DFT results

Crystal; Space group; Case; Functional; Remark; Result; experiment
cubic Fe2S4Zn; Fd-3m, no. 227; -; PBE; doubtful; "density of states within about 0.4 eV of the Fermi energy 0.770 states/eV per atom; spin polarization near EF -87.33 %"; -
hexagonal Co3GeHf3Si2; P-6, no. 174; +6.75% shear strain between [11-20] and [0001]; MACE-MPA-0 (machine-learned potential); -; "strain energy per atom 28.50 meV per atom; shear stress 9.067 GPa"; -
SnGe3Se4; Pm; +1% uniaxial strain along [100]; LDA; -; volume per atom 22.9 A^3/atom; -
VMoO5; -; sheet; PBEsol; -; "lattice parameter a 6.576 Å; mean nearest-neighbour distance 1.713 Å; separation of the outermost nuclei along the surface normal 6.272 Å; shortest bond length from Mo to its first coordination sphere 1.774 Å; longest center-to-vertex distance in the Mo coordination polyhedron 1.774 Å"; -
hexagonal gallium nitride; -; -; r2SCAN; -; volume per atom 11.4 A^3/atom; volume = 11.52 Å³/atom (diffraction)
trigonal MgS2SeZn2; P3m1, no. 156; -; PBE; -; volume per atom 22.3 A^3/atom; -
tetragonal CFeO2Sr; P4/mmm, no. 123; -; PBEsol; -; magnetic moment 0.34 μB/atom; -
monoclinic LuO9Ta3; P21/m, no. 11; -2.25% biaxial strain in the (100) plane; r2SCAN; -; "longest center-to-vertex distance in the Lu coordination polyhedron 2.486 Å; relative change in the (100) interplanar spacing 1.595 %"; -
hexagonal BiFe3GaY; P-6m2, no. 187; +3% uniaxial strain along [1-100], other dimensions held; PBEsol; -; "mean nearest-neighbour distance 2.601 Å; shortest bond length from Y to its first coordination sphere 3.130 Å; longest center-to-vertex distance in the Y coordination polyhedron 3.485 Å"; -
tetragonal CsInO6Ti2; P4/mmm, no. 123; -; SevenNet-l3i5 (machine-learned potential); without LO-TO splitting; ω_max(Γ) 775 cm-1; -
cubic Hf3O8Sn; P-43m, no. 215; -; PBEsol; -; computed band gap 4.09 eV; -
tetragonal calcium hydride; P42/mnm, no. 136; at 16 GPa; HSE06@PBE; -; computed smallest direct gap 2.590 eV; -